Calculated properties

In the lab, LiNbO3 (R3c) shows a smallest direct gap of 4.12 eV (optical absorption). Within HSE06@PBE, LiNbO3 in C2/m is found to have a calculated min. direct gap of 5.639 eV. GaLuPAs in Pmm2 (biaxially strained by -0.8% in the (010) plane) was studied in PBE0@PBE, where its calculated min. direct gap equals 2.137 eV.